Calculated properties

crystal, space group, case, experiment, theory, remark, result
AlSb, -, "(110) slab, 4.4 Å thick film", "electron affinity = 3.65 eV (single crystal, (110) face, photoelectric threshold minus gap)", DFT-LDA, -, electron affinity (EA) 4.0 eV
rhombohedral Bi2MnTe4, R-3m, "free-standing 2D crystal, 2L", -, r²SCAN+rVV10, -, electron affinity (EA) 4.0 eV
AsIn, -, "slab model of the (110) surface, approximately 11 Å thick", -, HSE, -, electron affinity (EA) 3.9 eV
Ir, -, "slab model of the (001) surface, roughly 10 Å in thickness, outermost Ir sites occupied by Ru", -, GGA-PBEsol, -, work function Φ 5.2 eV
CdSe, -, "slab model of the (110) surface, roughly 13 Å in thickness, outermost Se sites occupied by S", -, HSE06@PBE, -, ionization energy 6.3 eV
orthorhombic GeSi5W3, Fmm2, "neutral silicon vacancy (V_Si) (next to 3 Ge, 2 Si and 5 W), 27-atom host supercell, chemical potentials taken from the elemental phases", -, PET-MAD-S 1.6 (machine-learned potential), -, formation energy 1.3 eV
monoclinic Ag2Au2BiK8Sb3, Cm, -, -, GGA-PBE, -, average distance between Sb and its 2 nearest neighbours 2.707 angstrom; average distance between Bi and its 2 nearest neighbours 2.791 angstrom
Ge, -, -, "volume = 22.64 Å³/atom (298 K, diffraction)", PET-OMAD-S (machine-learned potential), -, average volume per atom 23 Å^3/atom
CsCl-type ClRb, -, "(110) slab, 13.7 Å thick film", "ClRb (Fm-3m): electron affinity = 0.5 eV (film, photoelectric yield with synchrotron radiation)", HSE06@PBE, -, electron affinity (EA) 0.9 eV
HfZrGeSiO8, I-4, -, -, GGA-PBE, -, excess enthalpy over a mechanical mixture of I-4 Zr2GeSiO8 and I-4 Hf2GeSiO8 0.327 meV per atom
orthorhombic MoSSe, Pnma, -, "MoSSe (Janus 1H monolayer, P3m1): optical gap = 1.75 eV (monolayer, 77 K, photoluminescence)", HSE06@PBE, -, calculated largest energy gap near the Fermi level 1.347 eV; calculated gap between the highest occupied and lowest unoccupied levels 1.347 eV
tetragonal AlF4K, P4/mbm, "neutral fluorine self-interstitial (F_i), 24-site supercell", -, PBE+D3, -, total spin moment per cell 1 Bohr magnetons; maximum local spin moment 0.544 Bohr magnetons
rhombohedral ordered Hf0.5Zr0.5NI, R3m, "neutral copper interstitial defect (Cu_i), 24-site supercell", -, GGA-PBEsol, doubtful, total spin moment per cell 0.000 Bohr magnetons; maximum local spin moment 0.000 Bohr magnetons
PtTe2, P-3m1, "(10-10) surface, 14.0 Å film", -, GGA-PBE, -, mean distance to the closest neighbouring atom 2.683 angstrom; separation of the film's two opposite outermost atomic planes 12.71 angstrom; separation of the closest pair of atoms 2.662 angstrom
α-Ti, P63/mmc, "(11-20) slab, 7.3 Å thick film", Ti (P63/mmc): mean surface energy = 1.7 J/m², PET-OMat-S (machine-learned potential), -, E_surf 1.8 J m-2
Ag2Au3, -, "slab model of the (001) surface, parent-cubic {110} orientation, thickness of about 7 Å, with replacement of the outermost silver by cadmium", -, GGA-PBEsol, -, mean distance to the closest neighbouring atom 2.854 angstrom; z_max − z_min of the atomic positions 5.948 angstrom; nearest-neighbour distance from a substitution site to the rest of the slab 2.874 angstrom
orthorhombic CoNi3Si8, Cmmm, -, -, GGA-PBE, -, N(E) within ~0.4 eV of EF 0.192 states/eV per atom
CoSi2, -, "(110) film, about 11 Å thick, with Cu for the outermost Si", -, WC, -, magnetic moment per atom 0.1 Bohr magnetons per atom
HfSnO4, Cmmm, under +3% of biaxial strain in the (001) plane ({001} on the underlying tetragonal axes), -, HSE, -, calculated largest energy gap near the Fermi level 3.761 eV; calculated gap between the highest occupied and lowest unoccupied levels 3.761 eV
layered LiTiO2, R-3m, "N substituting for O, 1 in 14", -, GGA-PBEsol, -, N(E) within ~0.4 eV of EF 0.392 states/eV per atom
tetragonal CoIn2N2Ti5, I4/mmm, -, -, SevenNet-l3i5 (machine-learned potential), not the ground state, average volume per atom 14 Å^3/atom
Ge3Si3N8, Cc, "S substituting for N (site 4 of 8), 1 in 16", -, PBE+D3(BJ), doubtful: it includes the strain energy of another functional's geometry, substitutional energy 3.9 eV
rhombohedral GeTe, -, "(11-20) slab, 6.3 Å thick film", "GeTe (R3m): electron affinity = 4.2 eV (2e+20 carriers per cm³, from Al-Al2O3-GeTe junction, tunnelling)", DFT-LDA, -, electron affinity (EA) 4.7 eV
HP3-S2Si, -, "(110) slab, 13.3 Å thick film", -, DFT-LDA, -, E_surf 0.8 J m-2